AlZr$_{6}$As$_{2}$ [P$\bar{6}$2m, no. 189]; HISS; cell volume per atom: 20.1 Å³ per atom
germanium(II) sulfide [P6$_{3}$mc, no. 186], 2D form, 1-layer slab; r2SCAN+rVV10; computed minimum direct band gap: 3.062 eV; vs lab value: bulk GeS (Pnma): smallest direct gap = 1.59 eV (single crystal, 295 K, photoreflectance)
hexagonal Hf6CrSnPb [P-6]; vdW-DF-cx; electronic DOS in a window of about ±0.4 eV centered on the Fermi energy: 0.863 states/eV per atom
BaCdOSe [P63mc], neutral Cd interstitial, 32-atom cell; HSE06; max. displacement of host atoms: 0.244 Å